Computed values

| Crystal | Symmetry | Case | Theory | Remark | Result | experiment |
|---|---|---|---|---|---|---|
| Ag3 Pt1 | Pm-3m | - | SevenNet-0 (machine-learned potential) | - | mean atomic volume 17.3 Å³ per atom | - |
| L12 Fe3Pt | - | - | PBE | - | a-axis lattice constant 3.737 Å; density 11.54 g cm⁻³; mean nearest-neighbour distance 2.642 Å | a = 3.87 Å (diffraction) |
| Fe | Fm-3m | -0.8% biaxial strain in the (001) plane | PBEsol | doubtful | density of states within about 0.2 eV of the Fermi energy 1.604 states/eV per atom; ⟨v_F⟩ 3.765 10⁵ m/s; energy relative to the unstrained structure 1.984 meV per atom; direction-averaged in-plane stress σ_ip (positive for tension) -3.981 GPa | - |
| CoAg | Cmmm | - | PBEsol | - | density of states within about 0.2 eV of the Fermi energy 1.165 states/eV per atom; ⟨v_F⟩ 3.019 10⁵ m/s; spin polarization ratio near the Fermi energy -75.07 %; largest single-site spin moment (m_max) 1.735 μ_B | - |
| B1 N1 | P-6m2 | under biaxial strain of +3% in the (0001) plane | rev-vdW-DF2 | doubtful | hole eff. mass (directional harmonic avg.) 0.959 m_e | - |
| Cd1 O3 Si1 | Cm | in the unit cell of ZnSiO3 | PBE | - | average electron effective mass 0.29 m_e | - |
| Co2 Fe2 Mn1 Ni7 | Pmmm | - | PBE | - | a-axis lattice constant 3.531 Å; b lattice parameter 3.591 Å; c-axis length 10.59 Å; density 8.603 g cm⁻³; mean nearest-neighbour distance 2.479 Å | - |
| Au2 In1 Pd1 Sn4 | P2/m | under biaxial strain of +1.5% in the (001) plane | PBEsol | - | calculated band gap 0.00 eV | - |